Calculated properties

DFT (PBEsol) gives ScSbO4 (space group Cmmm) ((010)-plane biaxial strain: -1%) an average volume per atom of 12 Å^3/atom.
DFT (PBEsol) gives Ac3LiNa2Sb3H3 (space group R32) an average volume per atom of 22 Å^3/atom.
DFT-LDA gives VIr3 (space group Pm-3m) an average volume per atom of 13 Å^3/atom. When it is measured, the volume is 13.85 Å³/atom (diffraction).
N12 gives wurtzite-kesterite SnZnAg2S4 ((001)-plane biaxial strain: -0.75%) an average volume per atom of 22 Å^3/atom.